DFT results

SnSSe (No. 8) was studied in HSE06@PBE (remark: doubtful: the k-points may have missed a band edge, or a crossing of bands), where its theoretical bandgap equals 1.35 eV. Measurements on SnSSe (alloy, P-3m1) find a band gap of 1.59 eV (nanostructure, diffuse reflectance).
InAuB₂C₂ (No. 164) was studied in rev-vdW-DF2, where its formation energy from the elements equals 0.41 eV per atom.
Within HSE06@PBE, AgAsF4 (Cmmm) is found to have a theoretical bandgap of 3.00 eV.
Within PBE, BaSrTi₂O₆ (No. 25) is found to have a formation energy from the elements of -3.13 eV per atom.
HgZnS2 (P63mc) was studied in Stillinger-Weber (force field), where its incompressibility equals 87 GPa.
Ru₃PtNi₃Ge₄ (No. 156) (under biaxial strain of -1.5% in the (0001) plane) was studied in r2SCAN, where its theoretical bandgap equals 0.00 eV.
PbCr₂GeO₆ (No. 99) (lattice parameters set to PbTi₂GeO₆ values) was studied in rev-vdW-DF2, where its near-Fermi-level density of states (DOS, window half-width ≈ 0.2 eV) equals 0.449 states/eV per atom, its spin polarization near the Fermi level equals 100 % and its maximum spin magnetic moment on a single atom equals 2.107 Bohr magnetons.
Within PET-MAD-S 1.6 (machine-learned potential), 21R-SiC (No. 160) (under biaxial strain of -1.6% in the (0001) plane) is found to have an atomic volume of 10.1 Å³/atom. Measurements on unstrained SiC (P3m1) find a volume of 10.34 Å³/atom (diffraction).
ordered Ga₀.₂Sc₀.₈N (No. 166) was studied in PET-OMat-S (machine-learned potential), where its Voigt–Reuss–Hill shear modulus equals 107.8 GPa, its Hill Young's modulus EH equals 273.6 GPa, its c11 equals 388.2 GPa, its c12 equals 121.2 GPa, its c13 equals 89.66 GPa and its c33 equals 400.6 GPa.
TaNb2N3 (Cm) was studied in PBE, where its incompressibility equals 320 GPa.
ordered Mg₀.₂Zn₀.₈O (No. 12) (under biaxial strain of -0.5% in the (001) plane) was studied in PBEsol (remark: without LO-TO splitting), where its highest Γ-point phonon frequency equals 507 cm⁻¹.
MgScGaO₄ (No. 160) was studied in SevenNet-l3i5 (machine-learned potential), where its lowest zone-center optical phonon frequency (negative if imaginary) equals 116.2 cm⁻¹.
Mg₂CdZnO₄ (No. 156) (at p = 3 GPa) was studied in PBE+U, where its atomic volume equals 13.0 Å³/atom.
ordered Ge₀.₃₇₅Si₀.₆₂₅ (No. 25) was studied in HSE06, where its theoretical bandgap equals 1.07 eV.
ordered Sn₀.₅Si₀.₅O₂ (No. 5) was studied in PBE (remark: doubtful), where its hole conductivity effective mass (directional harmonic mean) equals 4.996 m₀.
Within PBE, Si₂CGe (No. 25) is found to have an atomic volume of 15.8 Å³/atom.